Computed values

1. Bi2AlFeO6 [R3, No. 146]: MACE-MPA-0 (machine-learned potential) (remark: not the ground state) shear modulus (VRH average) 48.40 GPa, E_VRH 125.8 GPa, single-crystal elastic constant C11 220.6 GPa, single-crystal elastic constant C12 106.4 GPa, single-crystal elastic constant C13 38.21 GPa, single-crystal elastic constant C33 164.9 GPa
2. zinc-blende GaSb [F-43m]: GGA-PBE shear modulus (VRH average) 28.46 GPa, E_VRH 70.74 GPa, single-crystal elastic constant C11 72.85 GPa, single-crystal elastic constant C12 32.26 GPa, single-crystal elastic constant C44 35.71 GPa, Poisson's ratio (Hill) 0.242; vs experiment: shear modulus 35.4 GPa (zincblende, isotropic polycrystal average), Young's modulus 76 GPa (cubic, 298 K), C11 88.5 GPa (single crystal, 298 K, adiabatic), C12 40.4 GPa (cubic, 298 K), C44 43.2 GPa (300 K), Poisson's ratio 0.3 (sphalerite)
3. Zr4NbN5 [Immm, No. 71]: PET-OMat-S (machine-learned potential) shear modulus (VRH average) 119.3 GPa, E_VRH 308.7 GPa, Poisson's ratio (Hill) 0.293, isotropic aggregate V_P 7.445 km s⁻¹, transverse acoustic velocity v_T in polycrystalline form 4.025 km s⁻¹, Θ_D (elastic) 585.8 K
4. KCeTiO4 [P4/nmm, No. 129]: MACE-MPA-0 (machine-learned potential) shear modulus (VRH average) 43.41 GPa, E_VRH 111.2 GPa, single-crystal elastic constant C11 159.5 GPa, single-crystal elastic constant C12 40.84 GPa, single-crystal elastic constant C13 60.80 GPa, single-crystal elastic constant C33 117.3 GPa